Computed values

| Formula | Space group | experiment | Method | Remark | Result |
|---|---|---|---|---|---|
| CuMnSe2 | I-42d | - | r2SCAN | - | bulk modulus B 63 GPa |
| Li2TlZn4AlS8 | P-42m | - | r2SCAN+rVV10 | - | bulk modulus B 62 GPa |
| Sr3PtBi2(101) slab | Pnma | - | r2SCAN+rVV10 | - | work function φ 2.67 eV |
| Cu4As7TeO24(001) slab | C2 | - | RPBE | relaxed again to a c axis 7% longer than its try's | RPBE ΔE_ads(*O) 3.53 eV; adsorption energy of OOH calculated with the RPBE functional 3.91 eV; energy of adsorption of O minus that of OOH using the Hammer–Hansen–Nørskov revised PBE (RPBE) functional -0.38 eV |
| MgNi | P4/nmm | - | r2SCAN | the magnetic order is undecided | largest atom-resolved magnetic moment 0.55 μB; saturation magnetization 0.00 T; unsigned degree of spin polarisation at EF 0.00 %; min(E_non-FM) − EFM -3.9 meV per magnetic atom |
| Ti2GaGeC | P21/m | - | r2SCAN | - | computed energy band gap 0.00 eV |
| Mg3Ga4Al2Te12 | C2 | - | the study of doping limits (r2SCAN, against HSE06's band edges) | - | p-type pinning energy relative to the VBM 0.74 eV; CBM energy minus n-type Fermi-level pinning energy 0.81 eV; lower of the n-type and p-type doping limits 0.74 eV |
| Rh2Pd2ZnIn3(110) slab | Pn-3m | - | r2SCAN+rVV10 | - | surface formation energy 1.32 J m⁻² |
| shandite-type Ni3Sn2S2 | - | volume 16.25 Å³/atom (diffraction) | r2SCAN | - | mean atomic volume 16.4 Å³ per atom |
| SrNdAlGeO6 | P21/m | - | r2SCAN | - | E_f -3.03 eV/atom |
| Gd3TiO6 | Ia-3 | - | r2SCAN | - | mean atomic volume 14.4 Å³ per atom |
| MgV2F12 | P31c | - | r2SCAN+U+rVV10 | - | mean atomic volume 12.0 Å³ per atom |